First-principles data

Task: estimate the r2SCAN+rVV10 result for Rb₂MgI₄ (space group I4/mmm, No. 139).
Answer: magnetic moment 0.0 μB/atom

Task: estimate the r2SCAN result for Fe₁₃Ge₂ (space group P1̄, No. 2).
Answer: bulk modulus 163 GPa

Q: What does HSE06 give for CuCd₂InSe₄ (space group Cm, No. 8)?
A: The calculated band gap is 0.7 eV.
In experiments on CuCd2InSe4 (alloy, F-43m), the band gap is 1.05 eV.

Task: estimate the r2SCAN+rVV10 result for Pr₂Pt₄Zn₃ (space group Cmce, No. 64).
Answer: density 12.69 g/cm³, energy above competing phases 4 meV/atom and states at Fermi level 0.34 per eV per atom